InBPSb (P3m1), (11-20) surface, 5.9 Å film; HSE06@PBE; VBM depth below vacuum 5.17 eV
PdSeS (P21/c), nitrogen substituting for sulfur (N_S), 1 of 8 replaced; SevenNet-l3i5 (machine-learned potential) (remark: doubtful: it includes the strain energy of another functional's geometry); ΔE_sub 2.14 eV
RuRhAl2 (P4/mmm); r²SCAN; bulk modulus B0 219 GPa
Co2PBr (P-6m2); GGA-PBEsol (remark: without LO-TO splitting); highest optical phonon frequency at Γ 427 1/cm
VSe2 (P-3m1), sheet, 2 layers; vdW-DF; WF 5.35 eV; vs experiment: VSe2 (P-3m1): work function 5 eV (film, 1 layer, 300 K, synchrotron photoemission)
beta-MoSi2 (P6222), (11-20)-oriented surface, 8.4 Å thick layer; PET-OMAD-S (machine-learned potential); surface energy σ 2.28 J m⁻²
NbSnS4 (P3m1), neutral missing niobium atom (v_Nb), vs. pure elements, 24 atoms/cell; r2SCAN+D3(BJ); energy of formation 4.81 eV
TaNb2Ru9 (P4/mmm), neutral Ru vacancy (site 3 of 4), 24-atom cell; revPBE; density of states within about 0.4 eV of the Fermi energy 1.159 states/eV per atom
hcp Li (P63/mmc), (0001)-oriented surface, 5.1 Å thick layer; GGA-PBE; surface energy σ 0.51 J m⁻²
CaCN2 (R-3m), neutral oxygen in an interstitial position (O_i), vs. pure elements, 32 atoms/cell; SevenNet-l3i5 (machine-learned potential); energy of formation 0.45 eV
Y3ScHfZrO10 (Cm); GGA-PBE; E_f -3.56 eV per atom
Mg9ZnCd2O12 (C2/m); GGA-PBE; atomic volume 10.3 Å^3/atom
ordered Mg0.25Zn0.75O (P3m1), copper substituting for magnesium (Cu_Mg), 1 of 4 replaced; GGA-PBEsol; ΔE_sub 5.08 eV
monoclinic ZrO2, (010)-oriented surface, 5.2 Å thick layer; RPBE; CBM depth below vacuum 1.04 eV; vs experiment: ZrO2 (phase not stated): electron affinity 2.5 eV
ordered In0.75Al0.25P (Amm2); DFT-LDA; E_f -0.31 eV per atom
CaC2-type LaC2; WC; density of states within about 0.2 eV of the Fermi energy 0.342 states/eV per atom; average electron speed at the Fermi level 7.368 10⁵ m/s
TaW2CN2 (Amm2); GGA-PBE; unit-cell parameter a 2.858 Å; lattice parameter b 8.783 Å; unit-cell edge length c 5.076 Å; density 15.34 g cm⁻³; mean distance to the closest neighbouring atom 2.207 Å; shortest nearest-neighbor distance 2.198 Å
ordered Lu2Mg0.5Hg0.5S4 (F-43m); GGA-PBE (remark: doubtful: it includes the strain energy of another functional's geometry); alloy formation enthalpy from the Fd-3m parent compounds Lu2HgS4 and Lu2MgS4 1.004 meV/atom
bcc Fe (Im-3m), (001) surface, 7.1 Å film; GGA-PBEsol (remark: doubtful: it includes the strain energy of another functional's geometry); surface energy σ 3.23 J m⁻²; vs experiment: Fe (δ, Im-3m): mean surface energy 1.91 J/m² (at melting point, in argon, zero creep)
NaAgTaSbO6 (R3); GGA-PBE; alloy formation enthalpy from the R-3 parent compounds Ag2TaSbO6 and Na2TaSbO6 0.686 meV/atom
TiNbSi4 (F222), (110)-oriented surface, 4.2 Å thick layer; GGA-PBE (remark: doubtful); density of states within about 0.2 eV of the Fermi energy 0.754 states/eV per atom
antiperovskite Na3OCl; PW91; atomic volume 18.8 Å^3/atom; vs experiment: volume 18.18 Å³/atom (diffraction)
GaP, (110)-oriented surface, 15.4 Å thick layer; HSE06@PBE; calculated Eg 1.75 eV; vs experiment: bulk GaP (sphalerite, F-43m): band gap 2.35 eV (298 K)
TaVO5 (P21/m), (010)-oriented surface, 5.6 Å thick layer; r²SCAN; VBM depth below vacuum 7.24 eV
MnP-type ZrTe, (010)-oriented surface, 3.8 Å thick layer; GGA-PBE; surface energy σ 0.71 J m⁻²
LaBi2 (Cmce); PET-MAD-S 1.6 (machine-learned potential); atomic volume 33.1 Å^3/atom
GaAlN2 (P3m1), C substituting for N (next to 1 Al and 3 Ga), 1 in 18; DFT-LDA (remark: doubtful: the moment doesn't fit the electron count, so bands are partly filled on this k-mesh); total spin moment ms of the cell 0.788 μ_B; maximum local spin moment 0.315 μ_B
BiAs (R3m), neutral missing arsenic atom (v_As), 32-site supercell, μ_As at the As-rich limit; r²SCAN; energy of formation 1.53 eV
SnSTe (P3m1); r2SCAN+D3(BJ); unit-cell parameter a 3.886 Å; unit-cell edge length c 12.57 Å; density 5.627 g cm⁻³; mean distance to the closest neighbouring atom 2.728 Å; mean spacing of neighbouring layers 6.283 Å
AlN, (10-10)-oriented surface, 8.1 Å thick layer; PET-MAD-S 1.6 (machine-learned potential); surface energy σ 2.36 J m⁻²
ordered Hg0.5Zn0.5Se0.5Te0.5 (R3m), copper substituting for mercury (Cu_Hg), 1 of 7 replaced; r²SCAN (remark: doubtful); ΔE_sub 0.43 eV
Ni2InSb (Pmn21), (100) surface, 3.8 Å film; GGA-PBE; mean distance to the closest neighbouring atom 2.441 Å; slab thickness between the outermost nuclei 3.279 Å; shortest nearest-neighbor distance 2.361 Å